crystal  space group  system  theory  result  measured
In3GaAs4  Amm2  -  DFT (PBE)  enthalpy of formation -0.3 eV atom⁻¹  -
TiRuTe  F-43m  +3% biaxial strain in the (111) plane  DFT (PBE)  electron effective mass 0.69 mₑ  -
rhombohedral AgCrS2  R3m, no. 160  under uniaxial strain of -0.75% in the [1-100] direction  DFT (PBEsol)  cell length c 20.04 Å; density 5.356 g/cc; average distance from each atom to its closest neighbor 2.370 Å; shortest S–X distance (X in the first shell) 2.348 Å; maximum first-shell bond length around sulfur 2.645 Å; average transverse strain 0.208 %  unstrained AgCrS2 (R3m): a = 3.488, c = 20.414 Å (4 K, diffraction)
hexagonal ordered HfTa1.5Nb0.5N3  P-6m2, no. 187  -  r2SCAN meta-GGA  cell volume per atom 11 Å^3/atom  -